YbBO$_{2}$(OH) (#14) | r²SCAN | atomic volume 11 Å³/atom
Zr$_{2}$Rh$_{4}$Pd$_{2}$B (#139) | r²SCAN | atomic volume 15 Å³/atom
Li$_{2}$VBr$_{2}$Cl$_{2}$ (#65) | r2SCAN+U | atomic volume 21 Å³/atom
BiSc$_{3}$Te$_{2}$ (#71) | r2SCAN+rVV10 | atomic volume 26 Å³/atom
(NH$_{4}$)$_{2}$C$_{4}$N$_{12}$ (#12) | r2SCAN+rVV10 | atomic volume 10 Å³/atom
C$_{9}$H$_{7}$N$_{3}$O (#15) | r2SCAN+rVV10 | atomic volume 9 Å³/atom
Sr$_{2}$Cu$_{2}$NpSe$_{5}$ (#12) | r2SCAN+rVV10 | atomic volume 24 Å³/atom
Sr$_{2}$YCu$_{3}$O$_{6}$ (#123) | r²SCAN | atomic volume 14 Å³/atom
TmCd$_{2}$ (#191) | r²SCAN | atomic volume 23 Å³/atom [expt.: TmCd2 (P-3m1): volume 23.46 Å³/atom (diffraction)]
Dy$_{2}$Si$_{2}$O$_{7}$ (#2) | r²SCAN | atomic volume 12 Å³/atom [expt.: volume 12.03 Å³/atom (293 K, diffraction)]
Li3RhH6 (Pnma) | r²SCAN | atomic volume 8 Å³/atom
Mn$_{2}$AlC (#160) | r²SCAN | atomic volume 11 Å³/atom
Zr$_{3}$Pd$_{4}$Bi$_{4}$ (#6) | r²SCAN | atomic volume 23 Å³/atom
Sr$_{2}$Au$_{5}$Al (#107) | r²SCAN | atomic volume 25 Å³/atom
Y4GeSiC (Cmcm) | r²SCAN | atomic volume 24 Å³/atom
VFe4Sn (F-43m) | r²SCAN | atomic volume 14 Å³/atom
K$_{2}$ThIrO$_{6}$ (#225) | r²SCAN | atomic volume 15 Å³/atom
C$_{7}$H$_{7}$NS$_{5}$ (#14) | r2SCAN+rVV10 | atomic volume 13 Å³/atom
LaY$_{2}$Sb$_{3}$ (#164) | r2SCAN+rVV10 | atomic volume 31 Å³/atom
NaBa$_{3}$PdO$_{6}$ (#167) | r²SCAN | atomic volume 16 Å³/atom
La$_{5}$Au$_{2}$Zn (#140) | r²SCAN | atomic volume 29 Å³/atom
NaPH (P1) | r²SCAN | atomic volume 19 Å³/atom
Rb3CePu2Te6 (C2/m) | r2SCAN+rVV10 | atomic volume 39 Å³/atom
MoNiGa (Imma) | r²SCAN | atomic volume 13 Å³/atom